Computed values

Compound; Space group; Method; Remark; Volume [Å³ per atom]; observed
spinel MoNa₂O₄; -; r2SCAN+D3; -; 13.1; volume = 13.50 Å³/atom (298 K, diffraction)
RbTbSe2; R-3m; r2SCAN; -; 30.9; volume = 30.37 Å³/atom (153 K, diffraction)
C15 Fe₂Lu; Fd3̄m, #227; PBE+D3; -; 14.6; -
chalcopyrite InCuTe₂; -; HSE06+D3; -; 29.0; volume = 29.33 Å³/atom (diffraction)
triclinic BaPdI₄O₁₂; P1, #1; LDA; -; 14.8; volume = 16.60 Å³/atom (293 K, diffraction)
tetragonal PtS; -; HSE06; -; 18.6; volume = 18.36 Å³/atom (diffraction)
MoI2; Cmce; BLYP; it relaxed far from the starting structure; 47.4; volume = 34.64 Å³/atom (diffraction)
1T-TiS₂; P3̄m1, #164; PET-OMATPES (a learned potential that was trained on r2SCAN), at its own relaxed structure and not DFT's; -; 20.2; volume = 18.96 Å³/atom (diffraction)